Calculated properties

zeta-Zn13Co; DFT (PBEsol); mass per unit volume 7.870 g/cc; mean NN distance 2.523 Å; cell length a 10.55 Å; lattice parameter b 7.400 Å; c 5.012 Å; interaxial angle β in the conventional cell 101.5 deg [experimental value: a = 13.306, b = 7.535, c = 4.992 Å (on the paper's own axes)]
Sn2CdMgO6 (R3); HSE06@PBE; computed E_gap 3.11 eV
spinel cadmium aluminum oxide; DFT-LDA (remark: doubtful); reciprocal of the direction-averaged inverse hole effective mass 0.708 m_e
Ru6Rh7Co (P3m1), -1% biaxial strain in the (0001) plane; MACE-MPA-0 (machine-learned potential); E_strained − E_unstrained 5.890 meV atom⁻¹; mean in-plane stress (negative in compression) -7.018 GPa